Computed values

[PET-OMat-S (machine-learned potential)] Ba₃Pb₂Ge₂ in Immm, #71: volume = 37 Å³ per atom
[PBEsol] Y4HfPt5 in P4/mmm: volume = 20 Å³ per atom
[LDA] ZrRhAl₅ in P4/mmm, #123, -2.4% biaxial strain in the (100) plane: volume = 16 Å³ per atom
[PBEsol] Cr₆FeCoB₄ in Amm2, #38, -1.6% biaxial strain in the (001) plane: volume = 9 Å³ per atom
[PBEsol] Ru₆CoNi₃ in P4mm, #99: volume = 12 Å³ per atom
[PET-OMAD-S (machine-learned potential)] AuLi₂ in Immm, #71: volume = 15 Å³ per atom
[rev-vdW-DF2] PdTe₂O₆F₂ in P3̄, #147: volume = 14 Å³ per atom
[vdW-DF-C09] Na2La2SbCl5 in I4/mmm: volume = 32 Å³ per atom
[GFN1-xTB (tight binding)] 4H-germanium: volume = 24 Å³ per atom; vs experimental value: Ge (Fd-3m): volume = 22.64 Å³/atom (298 K, diffraction)
[PBEsol] YCr₂Si₂ in I4/mmm, #139, +1% biaxial strain in the (001) plane: volume = 16 Å³ per atom
[r2SCAN+D3(BJ)] NbPt₃S₈ in P3̄m1, #164: volume = 19 Å³ per atom
[PET-OMat-S (machine-learned potential)] MnFeCoNi in R3m, #160: volume = 11 Å³ per atom
[r2SCAN] Ni₃Pd in I4/mmm, #139: volume = 12 Å³ per atom
[r2SCAN+rVV10] Sb₄S₃ in R3̄m, #166: volume = 26 Å³ per atom
[r2SCAN] VCrB2 in Amm2, +1.5% biaxial strain in the (001) plane: volume = 9 Å³ per atom
[r2SCAN] MnRuRhGa in R3m, #160, at 12 GPa: volume = 13 Å³ per atom